DFT results

Q: What does DFT-PBEsol give for GaAl₂As₃ (#44) (under 3 GPa)?
A: The length of lattice vector a is 3.964 angstrom, the lattice constant b is 11.89 angstrom, the c-axis lattice parameter is 5.599 angstrom, the D_calc is 4.386 g/cc, the average distance from each atom to its closest neighbor is 2.425 angstrom and the minimum first-shell coordination distance d_min of As is 2.423 angstrom.

Task: estimate the DFT (LDA) result for Ta₂NbN₃ (#155).
Answer: length of lattice vector a 5.050 angstrom, c-axis lattice parameter 8.559 angstrom, D_calc 13.09 g/cc, average distance from each atom to its closest neighbor 2.202 angstrom, minimum first-shell coordination distance d_min of Nb 2.212 angstrom and longest Nb–X distance (X = first-shell neighbor) 2.212 angstrom

Q: What does DFT-PBEsol give for Cs₂AuInBr₆ (#225) (under 1.5 GPa)?
A: The length of lattice vector a is 10.76 angstrom, the D_calc is 5.630 g/cc and the average distance from each atom to its closest neighbor is 2.914 angstrom.

Q: What does DFT-PBE give for DyFeB₄ (#55)?
A: The length of lattice vector a is 5.887 angstrom, the lattice constant b is 11.39 angstrom and the c-axis lattice parameter is 3.376 angstrom.

Task: estimate the PBE+D3(BJ) result for Hf₂SSe₂Te (#8) ([001] axis strained uniaxially by -2.4%).
Answer: length of lattice vector a 25.76 angstrom, lattice constant b 3.749 angstrom, c-axis lattice parameter 6.297 angstrom, D_calc 7.569 g/cc, average distance from each atom to its closest neighbor 2.642 angstrom and minimum first-shell coordination distance d_min of S 2.527 angstrom

Q: What does PBE+D3(BJ) give for 2H beta-GaSe ((0001) biaxial strain, ε = +0.8%)?
A: The length of lattice vector a is 3.800 angstrom, the c-axis lattice parameter is 15.87 angstrom, the D_calc is 4.976 g/cc, the average distance from each atom to its closest neighbor is 2.465 angstrom, the minimum first-shell coordination distance d_min of Ga is 2.445 angstrom and the longest Ga–X distance (X = first-shell neighbor) is 2.485 angstrom.
Measurements on unstrained GaSe (hexagonal, P63/mmc) find a density of 5.03 g/cm³. Measurements on unstrained GaSe (β (GaS type), P63/mmc) find a = 3.755 Å (β assignment uncertain).

Task: estimate the DFT-PBE result for ScZnTlC₂ (#115).
Answer: length of lattice vector a 3.938 angstrom, c-axis lattice parameter 5.604 angstrom, D_calc 6.473 g/cc, average distance from each atom to its closest neighbor 2.304 angstrom, minimum first-shell coordination distance d_min of C 2.215 angstrom and longest C–X distance (X = first-shell neighbor) 2.215 angstrom

Q: What does DFT-PBEsol give for NbCoCu (Imma) (+1.2% uniaxial strain along [001])?
A: The length of lattice vector a is 4.643 angstrom, the lattice constant b is 4.832 angstrom, the c-axis lattice parameter is 6.836 angstrom, the D_calc is 9.328 g/cc, the average distance from each atom to its closest neighbor is 2.490 angstrom and the minimum first-shell coordination distance d_min of Cu is 2.322 angstrom.

Task: estimate the rVV10 result for GeScSb₃S₇ (#156) ([0001] axis strained uniaxially by -2%).
Answer: length of lattice vector a 3.921 angstrom, c-axis lattice parameter 21.13 angstrom, D_calc 4.175 g/cc, average distance from each atom to its closest neighbor 2.682 angstrom, minimum first-shell coordination distance d_min of S 2.535 angstrom and longest S–X distance (X = first-shell neighbor) 2.976 angstrom

Q: What does DFT-r2SCAN give for Ga₂AlAs₂Sb (#156) ([11-20] axis strained uniaxially by +0.5%)?
A: The length of lattice vector a is 4.122 angstrom, the c-axis lattice parameter is 10.11 angstrom, the D_calc is 4.875 g/cc, the average distance from each atom to its closest neighbor is 2.486 angstrom, the minimum first-shell coordination distance d_min of Ga is 2.448 angstrom and the longest Ga–X distance (X = first-shell neighbor) is 2.581 angstrom.

Task: estimate the DFT-PBEsol result for InGaPSb (#25).
Answer: length of lattice vector a 4.186 angstrom, lattice constant b 4.253 angstrom, c-axis lattice parameter 6.030 angstrom, D_calc 5.217 g/cc, average distance from each atom to its closest neighbor 2.519 angstrom and minimum first-shell coordination distance d_min of Sb 2.618 angstrom

Q: What does PBE+U give for CaCr₂As₂O₁₀ (#70)?
A: The length of lattice vector a is 7.446 angstrom, the lattice constant b is 11.76 angstrom and the c-axis lattice parameter is 16.77 angstrom.

Task: estimate the PBE+U result for K₂VO₃ (#63).
Answer: length of lattice vector a 10.11 angstrom, lattice constant b 7.021 angstrom and c-axis lattice parameter 5.504 angstrom

Task: estimate the DFT-PBE result for Li3SbNi2O6 (C2/m) (C2/m order with 67% unlike pairs).
Answer: length of lattice vector a 5.228 angstrom, lattice constant b 9.056 angstrom, c-axis lattice parameter 5.178 angstrom, D_calc 5.118 g/cc and average distance from each atom to its closest neighbor 2.066 angstrom
Measurements on Li3SbNi2O6 (C2/m) find a = 5.183, b = 8.968, c = 5.158 Å (powder, X-ray diffraction, on the paper's own axes).

Q: What does DFT-r2SCAN give for GaBSb₂ (#160) (under 3 GPa)?
A: The length of lattice vector a is 3.963 angstrom, the c-axis lattice parameter is 19.81 angstrom, the D_calc is 5.991 g/cc, the average distance from each atom to its closest neighbor is 2.361 angstrom and the average of the 4 shortest interatomic distances from the Ga site is 2.537 angstrom.

Q: What does DFT-PBEsol give for Sr₂HfZrO₆ (#123) (under 5 GPa)?
A: The length of lattice vector a is 5.766 angstrom, the c-axis lattice parameter is 4.077 angstrom, the D_calc is 6.628 g/cc, the average distance from each atom to its closest neighbor is 2.203 angstrom, the minimum first-shell coordination distance d_min of Hf is 2.029 angstrom and the longest Hf–X distance (X = first-shell neighbor) is 2.038 angstrom.

Q: What does DFT-PBE give for Fe₂Pt₃Pd₃ (#99)?
A: The length of lattice vector a is 3.897 angstrom, the c-axis lattice parameter is 7.797 angstrom, the D_calc is 14.25 g/cc, the average distance from each atom to its closest neighbor is 2.749 angstrom, the minimum first-shell coordination distance d_min of Pd is 2.748 angstrom and the longest Pd–X distance (X = first-shell neighbor) is 2.762 angstrom.

Task: estimate the PBE+D3(BJ) result for W2MoReS8 (Imm2) (-2.4% uniaxial strain along [100]).
Answer: length of lattice vector a 3.063 angstrom, lattice constant b 24.33 angstrom, c-axis lattice parameter 5.487 angstrom, D_calc 7.360 g/cc, average distance from each atom to its closest neighbor 2.390 angstrom and minimum first-shell coordination distance d_min of W 2.393 angstrom

Q: What does DFT-r2SCAN give for Ni₃Cu₃Sn₂ (#25)?
A: The length of lattice vector a is 4.265 angstrom, the lattice constant b is 5.376 angstrom, the c-axis lattice parameter is 4.609 angstrom, the D_calc is 9.493 g/cc and the average distance from each atom to its closest neighbor is 2.582 angstrom.

Task: estimate the DFT-PBE result for a 2D slab of As₄P₃I₃.
Answer: length of lattice vector a 3.833 angstrom, lattice constant b 9.021 angstrom, average distance from each atom to its closest neighbor 2.541 angstrom, height difference Δz between the highest and lowest atoms 6.130 angstrom, minimum first-shell coordination distance d_min of P 2.298 angstrom and longest P–X distance (X = first-shell neighbor) 2.616 angstrom

Q: What does PBE+D3(BJ) give for Hf₂ZrS₆ (#12)?
A: The length of lattice vector a is 13.10 angstrom, the lattice constant b is 3.616 angstrom, the c-axis lattice parameter is 8.504 angstrom, the D_calc is 5.445 g/cc, the average distance from each atom to its closest neighbor is 2.541 angstrom and the β (conventional cell) is 104.0 °.

Task: estimate the DFT-PBEsol result for Cr₂VAs₂I₂ (#12) ((001) biaxial strain, ε = +2%).
Answer: length of lattice vector a 13.73 angstrom, lattice constant b 3.877 angstrom, c-axis lattice parameter 6.686 angstrom, D_calc 5.825 g/cc, average distance from each atom to its closest neighbor 2.558 angstrom and minimum first-shell coordination distance d_min of As 2.456 angstrom

Q: What does DFT-PBEsol give for Pt4Bi7Sb (R3)?
A: The length of lattice vector a is 9.387 angstrom, the c-axis lattice parameter is 11.74 angstrom, the D_calc is 13.15 g/cc and the average distance from each atom to its closest neighbor is 2.739 angstrom.

Q: What does DFT-PBE give for CsCl-type NiAl?
A: The length of lattice vector a is 2.894 angstrom, the D_calc is 5.870 g/cc and the average distance from each atom to its closest neighbor is 2.506 angstrom.
In the lab, it shows a = 2.88 Å (B2, kappa-iii precipitate in cast nickel-aluminium bronze) and a density of 5.9 g/cm³ (B2, approximate).

Q: What does DFT-PBE give for IrNiSi2 (Pmn21)?
A: The length of lattice vector a is 3.476 angstrom, the lattice constant b is 5.266 angstrom, the c-axis lattice parameter is 5.925 angstrom, the D_calc is 9.403 g/cc, the average distance from each atom to its closest neighbor is 2.370 angstrom and the minimum first-shell coordination distance d_min of Si is 2.362 angstrom.

Q: What does DFT-PBEsol give for L12 Fe3Ga (Pm-3m)?
A: The length of lattice vector a is 3.618 angstrom, the D_calc is 8.319 g/cc and the average distance from each atom to its closest neighbor is 2.558 angstrom.
In the lab, it shows a = 3.679 Å (diffraction).

Q: What does DFT-PBEsol give for HfTa₂C₃ (#71) ((001) biaxial strain, ε = +0.75%)?
A: The length of lattice vector a is 3.201 angstrom, the lattice constant b is 4.521 angstrom, the c-axis lattice parameter is 9.487 angstrom, the D_calc is 13.95 g/cc, the average distance from each atom to its closest neighbor is 2.242 angstrom and the minimum first-shell coordination distance d_min of Ta is 2.239 angstrom.

Q: What does DFT-PBE give for MoRu (R-3m)?
A: The length of lattice vector a is 2.758 angstrom, the c-axis lattice parameter is 13.51 angstrom, the D_calc is 11.03 g/cc and the average distance from each atom to its closest neighbor is 2.758 angstrom.

Q: What does PBE+U give for Ba₂EuInP₃ (#62)?
A: The length of lattice vector a is 14.02 angstrom, the lattice constant b is 4.399 angstrom and the c-axis lattice parameter is 13.93 angstrom.

Task: estimate the DFT-PBEsol result for CoRhAs (#189) (under 4 GPa).
Answer: length of lattice vector a 6.257 angstrom, c-axis lattice parameter 3.483 angstrom, D_calc 9.987 g/cc, average distance from each atom to its closest neighbor 2.380 angstrom, minimum first-shell coordination distance d_min of As 2.326 angstrom and longest As–X distance (X = first-shell neighbor) 2.596 angstrom

Task: estimate the DFT-PBEsol result for L21 TiCo₂Sn.
Answer: length of lattice vector a 6.004 angstrom, D_calc 8.731 g/cc and average distance from each atom to its closest neighbor 2.600 angstrom
When it is measured, a = 6.077 Å and the density is 8.49 g/cm³ (AlCu2Mn type, X-ray density).

Task: estimate the DFT-r2SCAN result for CdMgC2S6 (R-3) (+0.5% biaxial strain in the (0001) plane).
Answer: length of lattice vector a 5.969 angstrom, c-axis lattice parameter 18.77 angstrom, D_calc 3.037 g/cc, average distance from each atom to its closest neighbor 1.896 angstrom, minimum first-shell coordination distance d_min of Mg 2.596 angstrom and longest Mg–X distance (X = first-shell neighbor) 2.596 angstrom